| crystal | space group | system | measured | method | remark | result |
|---|---|---|---|---|---|---|
| BaScAl | P4/nmm | - | - | DFT (r2SCAN) | - | average volume per atom 33.3 Å³/atom |
| tetragonal Pt$_{2}$FeCr | I-4m2 | - | - | DFT (r2SCAN) | - | density 14.52 g/cm³; mean nearest-neighbour distance 2.687 Å; a 3.800 Å; cell length c 7.890 Å; mean Cr-site bond distance (CN = 12) 2.722 Å |
| Cs$_{4}$PdPtH$_{4}$ | Cmmm | - | - | DFT-PBEsol | - | E$_{form}$ -0.28 eV atom⁻¹ |
| LaCu$_{2}$Al | P6$_{3}$/mmc | - | - | r2SCAN+D3(BJ)-ATM | - | average volume per atom 19.6 Å³/atom |
| rhombohedral Sb | R$\bar{3}$m | under biaxial strain of -1% in the (11$\bar{2}$0) plane | unstrained Sb (R-3m): highest zone-centre phonon = 155.8 cm⁻¹ (single crystal, 7 K, femtosecond pump-probe reflectivity) | DFT (LDA) | without LO-TO splitting | maximum zone-center phonon frequency (no LO-TO splitting) 147 1/cm |
| BeInAlSeS$_{3}$ | P1 | - | - | r2SCAN+rVV10 | - | E$_{form}$ -1.07 eV atom⁻¹ |
| In$_{3}$AlSbAs$_{3}$ | Pm | - | - | r2SCAN+SOC | - | ΔE$_{mix}$ vs. Pmm2 In$_{3}$AlAs$_{4}$ and Pmm2 In$_{3}$AlSb$_{4}$ 16.70 meV atom⁻¹ |
| V$_{2}$CPb | P6$_{3}$/mmc | lattice fixed to that of V$_{2}$CSn | - | PET-OMat-S (machine-learned potential) | - | lowest zone-centre optic mode frequency (negative when imaginary) 54.90 1/cm |
| rock-salt SrO | Fm$\bar{3}$m | under biaxial strain of -0.8% in the (001) plane | - | PET-OMat-S (machine-learned potential) | - | E$_{strained}$ − E$_{unstrained}$ 1.310 meV atom⁻¹; direction-averaged in-plane stress σ$_{ip}$ (positive for tension) -1.515 GPa |
| Ti$_{2}$PtNiAl$_{2}$ | P$\bar{6}$m2 | - | - | DFT-PBEsol | - | E$_{form}$ -0.71 eV atom⁻¹ |
| EuMnSbF | Pmmn | - | - | SOGGA11-X | - | calculated direct band gap 2.874 eV; maximum site-projected spin moment 6.758 Bohr magnetons |
| Hf$_{2}$TaWS$_{4}$Se$_{4}$ | C2/m | - | - | HSE06+D3(BJ) | - | calculated energy band gap 0.00 eV |